Simulation summary

cadmium sulfide (space group P42/mnm, no. 136) by hybrid DFT (HSE06) → volume 27 A^3/atom; vs measured: CdS (F-43m): volume = 24.81 Å³/atom (diffraction)
Fe3CoNi6 (space group P21/m, no. 11) by DFT-PBEsol → volume 11 A^3/atom
BaCa3Au2O4Cl2 (space group Pm) by DFT-PBEsol → volume 20 A^3/atom
MnRhPtAl (space group F-43m, no. 216) by DFT-PBEsol → volume 14 A^3/atom
Zr2Nb2Ru (space group R3m, no. 160) by DFT (r2SCAN) → volume 18 A^3/atom
Cu2ZnSnSe3Te (space group Cm, no. 8) by SevenNet-0 (machine-learned potential) → volume 25 A^3/atom
CaLaRh4In2 (space group P-6m2, no. 187) by DFT (r2SCAN) → volume 20 A^3/atom
Co2ZnSi (space group P4/mmm) by SevenNet-l3i5 (machine-learned potential) → volume 11 A^3/atom
PtGaSi (space group P4/nmm) by PET-OMat-S (machine-learned potential) → volume 17 A^3/atom
RuFeSi (space group Cmcm) by SevenNet-l3i5 (machine-learned potential) → volume 12 A^3/atom
BaSrTe2 (space group P4/mmm) by DFT (r2SCAN) → volume 41 A^3/atom
IrNi (space group I41/amd, no. 141) by PET-OMat-S (machine-learned potential) → volume 13 A^3/atom